DFT results

Within r²SCAN, BaCu₄S₄(110) surface [I4/m] is found to have a surface energy of 0.5 J/m2.
Within G0W0@r2SCAN, X2-YSO [C2/c] is found to have a calculated band gap by G0W0 of 7.31 eV. Experimentally, it has an optical gap of 6.69 eV (8 K).
AlZr [Fm3̄m] (no spin) was studied in r²SCAN, where its density equals 4.55 g/cm³, its cohesive energy equals 4.61 eV/atom and its states at Fermi level equals 0.806 per eV per atom. As measured, AlZr (Cmcm) has a density of 5.02 g/cm³ (X-ray density, Guinier X-ray diffraction).
A dilute O solute in V12Al3C8 [P63/mcm] was studied in r²SCAN, where its heat of solution of O on C's site equals -3.54 eV, its heat of solution of O on C's site at saturation equals 1.52 eV and its change of volume by one atom of O on C's site equals -0.1 Å³.
Within r²SCAN, O₄RuZn(010) surface [Cmmm] is found to have a surface energy of 0.7 J/m2.
Within r²SCAN, the (001) surface of Cu2CdSnTe2S2 [Fmm2] (remark: on the second side of (001), nearest to Cu and S) is found to have a barrier to splitting gaseous H2 in r2SCAN of 1.504 eV, an energy of H2's fragments side by side in r2SCAN of 1.44 eV and a transition-state energy for splitting H2 in r2SCAN of 1.50 eV.
Nb₇Zn₆(112̄6) surface [R3̄m] was studied in r²SCAN, where its surface energy equals 2.2 J/m2.
Within r²SCAN, Na₂Pt₃Sb [R3̄m] is found to have a volume of 19 Å³/atom.
GaSeSi [R3̄m] was studied in PBEsol, where its bulk modulus equals 28 GPa.
Within r²SCAN, the (102) surface of RbCu4Se3 [P4/mmm] is found to have an adsorption energy of whole N2 in r2SCAN of -0.10 eV.
Within r2SCAN+rVV10, La₂SrTe₄ [I4̄2d] is found to have a shear modulus of 27 GPa and a Young's modulus of 69 GPa.
Al₄NdNi(010) surface [Cmcm] was studied in r²SCAN (remark: on (010), with the saddle 0.60 eV below the gas), where its barrier to splitting gaseous H2S in r2SCAN equals 0.00 eV.
Within r2SCAN+rVV10, Sc2ZrN3 [Immm] is found to have a density of 5.37 g/cm³, an energy above competing phases of -1 meV/atom, a cohesive energy of 7.02 eV/atom and a states at Fermi level of 0.19 per eV per atom.
Within r2SCAN+rVV10, calcium monofluoride [P4/nmm] is found to have a bulk modulus of 42 GPa.
Within r²SCAN, AlC₄Ti₆(001) surface [Cmcm] is found to have a surface energy of 2.0 J/m2.
Within r²SCAN, CoGa₂Ni(103) surface [P4/mmm] is found to have a work function of 4.5 eV.
Within r2SCAN+U, Tl2MoF5 [C2/c] is found to have a shear modulus of 10 GPa and a Young's modulus of 26 GPa.
wolframite-type indium vanadate(111̄) surface was studied in r2SCAN+rVV10, where its surface energy equals 1.0 J/m2.
C-type scandia was studied in r²SCAN, where its shear modulus equals 87 GPa and its Young's modulus equals 225 GPa. Experiment gives Sc2O3 (Ia-3) a shear modulus of 90.5 GPa (on a polycrystal) and a Young's modulus of 229 GPa (powder, sonic resonance).
Within the study of doping limits (r2SCAN+rVV10, against HSE06's band edges), Tl2ZrS3 [P21/m] is found to have a n-type doping limit below the conduction-band bottom of -0.09 eV and a p-type doping limit above the valence-band top of -0.42 eV.
Within r²SCAN, BaS₂Zn [Pnma] is found to have a binding energy of a hydrogen-like donor of 32.0 meV, an orbital radius of a hydrogen-like donor of 13.2 Å and a static permittivity that screens a point charge of 17.2.
CaCoOTe [P6₃mc] was studied in r2SCAN+rVV10, where its largest atomic moment equals 2.02 μB, its magnetisation equals 0.00 T and its lead of parallel spins over the best other order equals -92 meV per magnetic atom.
Within PBEsol, β-diniobium carbide [P3̄1m] is found to have a volume of 14 Å³/atom.
Within r²SCAN, GeNi₁₆P₅(13̄0) surface [P1̄] (no spin) is found to have a work function of 4.9 eV.